Computed values

Na2Pb5Cl12 in C2/m by the study of doping limits (r²SCAN+rVV10, against HSE06's band edges) -> p-type doping limit above the valence-band top 0.26 eV
Ca4InO in Cmcm, (021) surface by r²SCAN+rVV10 -> work function 2.65 eV
W5RuN6 in I4/mmm, (110) facet by PET-MAD, on structures that it relaxed and DFT didn't (remark: on the RuW3N2 side of (110), next to Ru) -> barrier to splitting gaseous CH4 by a learned potential, which relaxed the structures 0.16 eV, barrier to splitting adsorbed CH4 by a learned potential, which relaxed the structures 0.48 eV, transition-state energy for splitting CH4 by a learned potential, which relaxed the structures 0.16 eV
MnTiGe in Pnma by DFT-r2SCAN -> bulk modulus 118 GPa
Au2Zr2N in R-3m by DFT-r2SCAN -> density 11.50 g/cm³, energy above competing phases 155 meV/atom, cohesive energy 5.61 eV/atom, states at Fermi level 0.58 per eV per atom
IrLa5As4 in I4/m by r²SCAN+rVV10 -> density 6.88 g/cm³, energy above competing phases 79 meV/atom, cohesive energy 5.64 eV/atom
Ta4Rh9Pt7 in P4/mmm by DFT-PBEsol -> formation energy -0.56 eV per atom
VO2F in P21/c by r²SCAN+U+rVV10 -> density 3.44 g/cm³, energy above competing phases 11 meV/atom
Mo5MnCa4Ba10O30 in I4/m by r²SCAN+U -> formation energy -2.87 eV per atom
Sc6PtLiI12 in R-3, (31-42) facet by r²SCAN+rVV10 (remark: may be polar) -> surface energy 0.27 J/m²
AuLa2KO4 in P-3m1 by DFT-HSE06 -> computed band gap 4.04 eV
CrWO6 in P21/c by DFT-HSE06 -> computed least direct gap 3.70 eV, computed band gap with spin-orbit coupling 3.64 eV, density 3.84 g/cm³, energy above competing phases 130 meV/atom
Co2Mn in P-3m1 by DFT-r2SCAN -> bulk modulus 161 GPa
Al2LaN3 in Cmc2_1 by DFT-HSE06 -> magnetic moment 0.00 μB per atom
Mg8Te7S in P-43m by HSEsol -> computed band gap 3.01 eV
Ba2AsSe in I4_1/amd by DFT-r2SCAN -> magnetic moment 0.00 μB per atom
Hf4SeS in P4mm by DFT-r2SCAN (remark: the magnetic order is undecided) -> magnetic moment 0.00 μB per atom
ZnYCsTe3 in Cmcm by r²SCAN+rVV10 -> volume 35.6 Å³ per atom; vs measured: volume 35.46 Å³/atom (153 K, diffraction)
Ir2Mg2Lu3Dy5 in F-43m by DFT-r2SCAN -> mean energy of a set of vacancies 1.95 eV
Pt5Th3 in P-62m by DFT-r2SCAN -> magnetic moment 0.00 μB per atom
Sc2GeN2 in P4/nmm by DFT-r2SCAN -> bulk modulus 78 GPa
Mg3As2 (magnesium arsenide) in I-42d, As monovacancy (V_{As}) by the study of a defect in DD-RSH-CAM (with r²SCAN+rVV10's lattice and size correction) -> distance of the As vacancy's deepest level from a band edge, by DD-RSH-CAM 0.66 eV
SrPoO3 in Pna21 by DFT-r2SCAN -> shear modulus 26 GPa, Young's modulus 67 GPa
Ag3LiGe2O6 in P6_3/mcm by DFT-r2SCAN -> volume 11.5 Å³ per atom